| crystal | symmetry | system | theory | remark | result | measured |
|---|---|---|---|---|---|---|
| RhAsS | Pmn21 | - | DFT (PBEsol) | - | volume 16.5 Å³/atom | - |
| Hf3S5Se | Cm | +2.25% shear strain between [010] and [100] | DFT (r2SCAN) | - | calculated smallest direct gap 1.444 eV | unstrained Hf3S5Se (alloy, P-3m1): band gap = 1.73 eV (300 K, optical absorption edge) |
| MnAu₃Ga | P2₁/m, no. 11 | collinear AFM, moments changing sign from one (010) plane to the next | DFT (PBEsol) | - | density of states within about 0.2 eV of the Fermi level 0.343 states/eV per atom; largest spin moment on one atom 3.913 μB; energy relative to the ferromagnetic start 16.86 meV per Mn atom | - |
| Ba₄Hf₃SnO₁₂ | P4/mmm, no. 123 | - | SevenNet-l3i5 (machine-learned potential) | - | volume 14.8 Å³/atom | - |
| La2Fe4RhB4 | Fmmm | - | DFT (LDA) | - | net moment 0.22 μB/atom | - |
| PbVO3 | P21/m | spins ferromagnetic | TM | - | net moment 0.20 μB/atom | - |
| Nb8Ti | I4/mmm | -1.2% biaxial strain in the (100) plane | DFT (r2SCAN) | - | volume 17.7 Å³/atom | - |
| C₁₄H₆Mn₂O₆ | P1̄, no. 2 | - | r2SCAN+rVV10 | doubtful | hole mass (harmonic mean over directions) 8.559 m_e | - |
| 2H-WSe2 | P63/mmc | +1.12% shear strain between [1-100] and [11-20] | DFT (PBEsol) | - | hole mass (harmonic mean over directions) 0.887 m_e | WSe2 (2H (Bernal-stacked) bilayer, P63/mmc): hole mass = 0.38 m_e (few layers, 2 layers, scanning SET compressibility) |
| orthorhombic calcium zirconium trioxide | Pnma, no. 62 | pressurized to 4 GPa | GW (G₀W₀@HSE06) | - | calculated smallest direct gap 6.371 eV | - |
| PdCo2PtIn2 | P3m1 | - | hybrid DFT (HSE06) | - | volume 16.3 Å³/atom | - |
| AuInS₂ | P4₂/m, no. 84 | (001) in-plane biaxial strain of -0.5% | MGGAC | doubtful | hole mass (harmonic mean over directions) 1.607 m_e | - |
| Cs2RbKCd4P4 | C2/m | -1% biaxial strain in the (010) plane | DFT (r2SCAN) | - | longest distance from Cd to its first shell of neighbours 2.552 Å; strain normal to the (010) plane 0.481 % | - |
| orthorhombic Ti₃Sn | - | (001) in-plane biaxial strain of -3% | DFT (LDA) | - | calculated band gap 0.00 eV | - |
| MgHfPtZn | F-43m | - | hybrid DFT (HSE06) | - | calculated band gap 0.00 eV | - |
| Cr3Sn | Pm-3n | - | r2SCAN+rVV10 | - | volume 13.3 Å³/atom | - |
| AlB2-type hafnium diboride | - | uniaxially strained by +2% along [0001] | CHGNet 0.3.0 (machine-learned potential) | - | energy relative to the unstrained cell 2.894 meV/atom; uniaxial stress, positive in tension 4.642 GPa | - |
| VSi2 | I4/mmm | - | DFT (PBEsol) | - | bulk modulus 185 GPa | VSi2 (P6222): bulk modulus = 167.2 GPa (single crystal, Hill average of measured single-crystal elastic constants) |
| CSe2 | Cmce | - | r2SCAN+D3(BJ) | - | volume 28.9 Å³/atom | - |
| CoAg₃ | Pm3̄m, no. 221 | - | EAM (force field) | - | shear modulus (Hill average) 46.58 GPa; Young's modulus (Hill average) 124.4 GPa; elastic constant C11 161.7 GPa; elastic constant C12 108.3 GPa; elastic constant C44 67.58 GPa; Poisson's ratio (Hill average) 0.336 | - |
| ZrIrCuAl | P4/nmm, no. 129 | - | DFT (PBEsol) | - | reflectance at 589 nm 47.57 %; refractive index at 589 nm 2.669; extinction coefficient at 589 nm 2.627; refractive index at 193 nm 1.673; extinction coefficient at 193 nm 2.646 | - |
| RbKAuP | P2₁/m, no. 11 | - | DFT (r2SCAN) | - | volume 29.7 Å³/atom | - |
| Cu2ZnHfS4 | I-4 | - | DFT (PBEsol) | - | calculated band gap 1.28 eV | - |
| C4H2N2O4 | P21/c | at 1.5 GPa | r2SCAN+D3(BJ) | - | lattice constant a 4.889 Å; lattice constant b 8.499 Å; lattice constant c 6.264 Å; density 2.166 g/cm³; mean distance to the nearest neighbour 1.151 Å; shortest distance from C to its first shell of neighbours 1.209 Å | C4H2N2O4 (P21/c): a = 5.163 Å (single crystal, 293 K, single-crystal X-ray diffraction, on the paper's own axes) |
| Au₅In₂Sn₂ | P3̄m1, no. 164 | pressurized to 1 GPa | DFT (PBEsol) | doubtful | density of states within about 0.2 eV of the Fermi level 0.329 states/eV per atom | - |
| Ni₅CuGa₄ | P4/mmm, no. 123 | -2.4% biaxial strain parallel to (001), zero out-of-plane strain | DFT (PBEsol) | - | density of states within about 0.2 eV of the Fermi level 0.448 states/eV per atom; mean in-plane stress, positive in tension -9.950 GPa | - |
| C₂H₈BrN | C2/m, no. 12 | - | DFT (LDA) | - | calculated smallest direct gap 4.755 eV | - |
| Co₂Pt₂Ni₃Al₇ | P4/mmm, no. 123 | (001) in-plane biaxial strain of +2% | DFT (PBEsol) | - | lattice constant a 2.908 Å; lattice constant c 20.54 Å; density 8.343 g/cm³; mean distance to the nearest neighbour 2.500 Å; shortest distance from Co to its first shell of neighbours 2.457 Å; longest distance from Co to its first shell of neighbours 2.487 Å | - |
| La3BiSe2 | P-3m1 | +1% biaxial strain in the (0001) plane | DFT (PBEsol) | - | volume 30.0 Å³/atom | - |
| chalcopyrite cadmium silicon diarsenide | - | pressurized to 2 GPa | SCAN+rVV10 | - | calculated band gap 1.24 eV | CdSiAs2 (I-42d) at ambient pressure: band gap = 1.6 eV |
| InSeS | P2₁/c, no. 14 | - | DFT (PBEsol) | - | mean electron mass 0.42 m_e | - |
| SbTeBr | P3m1, no. 156 | in the SbSeBr lattice | r2SCAN+D3(BJ) | - | median energy of the optical transitions 3.280 eV | - |